DFT results

| compound | space group | case | functional | remark | result | experimental value |
|---|---|---|---|---|---|---|
| Pd2AuIn | P4/mmm | - | AM05 | - | atomic volume 16.3 Å^3/atom | - |
| tetragonal Al2 Sc1 Si1 | No. 139 | - | GGA-PBEsol | - | electrical resistivity at 300 K 9.7 μΩ-cm | - |
| O1 Zn1 | - | (10-10)-plane biaxial strain: -2.25% | Tersoff (force field) | - | atomic volume 11.6 Å^3/atom | unstrained O1 Zn1 (P63mc): volume = 11.90 Å³/atom (293 K, diffraction) |
| tetragonal As2 O2 Se1 | No. 139 | - | SevenNet-0 (machine-learned potential) | - | frequency of the lowest Γ-point optical mode (negative values denote imaginary frequencies) -108.1 cm^-1 | - |
| BaSrMgMoO6 | F-43m | - | r2SCAN+D3(BJ) | - | atomic volume 12.7 Å^3/atom | - |
| triclinic Bi4 Mg1 O8 | No. 2 | (001)-plane biaxial strain: +2%, cell clamped out of plane | PET-OMAD-S+D3(BJ) (machine-learned potential) | - | frequency of the lowest Γ-point optical mode (negative values denote imaginary frequencies) 51.73 cm^-1 | - |
| Ti3Zn2Al | P4/mmm | - | r²SCAN | - | atomic volume 15.4 Å^3/atom | - |
| tetragonal Al2 As1 In2 P3 | No. 115 | +3% [110] uniaxial strain | PET-MAD-S 1.6 (machine-learned potential) | without LO-TO splitting | highest-frequency Γ mode without LO–TO splitting 415 cm^-1 | - |
| monoclinic Ba2 Ni1 O4 Sr1 | No. 15 | - | GGA-PBEsol | - | magnetization M 0.25 Bohr magnetons per atom | - |
| Ag3H2F | Immm | at 1.5 GPa | HSEsol+SOC | - | calculated energy gap 0.00 eV | - |
| tetragonal Al8 N1 P7 | No. 115 | at a pressure of 6 GPa | r²SCAN | - | frequency of the lowest Γ-point optical mode (negative values denote imaginary frequencies) 126.1 cm^-1; κl,avg (300 K) 56.17 W/(m K); lattice thermal conductivity perpendicular to the c axis at 300 K 57.13 W/(m K); lattice thermal conductivity in the c direction at 300 K 54.27 W/(m K); orientation-averaged phonon thermal conductivity at 300 K for isotopically pure material 56.17 W/(m K) | - |
| rhombohedral Ge1 In1 Te2 | No. 166 | -0.5% [1-100] uniaxial strain | LDA | - | atomic volume 27.0 Å^3/atom | - |
| tetragonal Co1 Ni1 S2 | No. 115 | +1.5% strain along the [100] axis, no transverse cell relaxation | r2SCAN+rVV10 | - | density of states within about 0.4 eV of the Fermi energy 0.675 states/eV per atom; maximum zone-centre vibrational frequency of the computational cell 340.8 cm^-1; maximum local spin moment 1.876 μB; E_strain 1.711 meV/atom; tension-positive uniaxial stress 2.127 GPa | - |
| orthorhombic C3 Ca2 | No. 58 | - | r²SCAN | - | static relative permittivity 10.9 | - |
| orthorhombic Hf1 Ru2 Sc1 | No. 71 | - | optB86b-vdW | - | calculated energy gap 0.00 eV | - |
| Co2HfSi2 | I4/mmm | +3% biaxial strain in the (100) plane, other dimensions held | GGA-PBEsol | - | density of states within about 0.2 eV of the Fermi energy 0.544 states/eV per atom; unscreened plasma energy averaged over polarisation directions 4.276 eV; ρ × λ (directional average) 12.75 10⁻¹⁶ Ω m²; E_strain 32.41 meV/atom; average in-plane normal stress (+ tensile, − compressive) 12.43 GPa | - |
| rhombohedral As4 Cd1 In4 Se1 | No. 160 | - | PET-MAD-S 1.6 (machine-learned potential) | - | bulk modulus B0 54 GPa | - |
| rhombohedral As1 Cl1 Mg1 Sr1 | No. 160 | - | PET-OMat-S (machine-learned potential) | without LO-TO splitting | highest-frequency Γ mode without LO–TO splitting 263 cm^-1 | - |
| Cs2Ac2SeS3 | Pm | - | r²SCAN | - | crystal density 5.130 g cm⁻³; average nearest-neighbor distance 3.176 Å; cell length a 7.821 Å; unit-cell edge length b 4.516 Å; c 8.606 Å; β (conventional cell) 107.7 ° | - |
| La2CdAl7 | P4mm | - | r2SCAN+rVV10 | doubtful: the average over energy may be far from the value at the Fermi level itself, and can even change the other way | density of states within about 0.2 eV of the Fermi energy 0.400 states/eV per atom | - |
| W8Al3Ga | Immm | - | GGA-PBEsol | - | formation energy per atom 0.05 eV per atom | - |
| InS | Pnnm | +1% biaxial strain in the (001) plane | HSE | - | calculated energy gap 2.20 eV | unstrained InS (orthorhombic, Pnnm): band gap = 1.9 eV |
| tetragonal Cu1 P2 Si1 | No. 122 | - | MN15-L | - | density of states within about 0.2 eV of the Fermi energy 0.565 states/eV per atom | - |
| rhombohedral In1 K1 O2 | No. 166 | fixed KLuO2 cell | optB88-vdW | - | calculated smallest valence-to-conduction band gap at the same k-point 2.140 eV | - |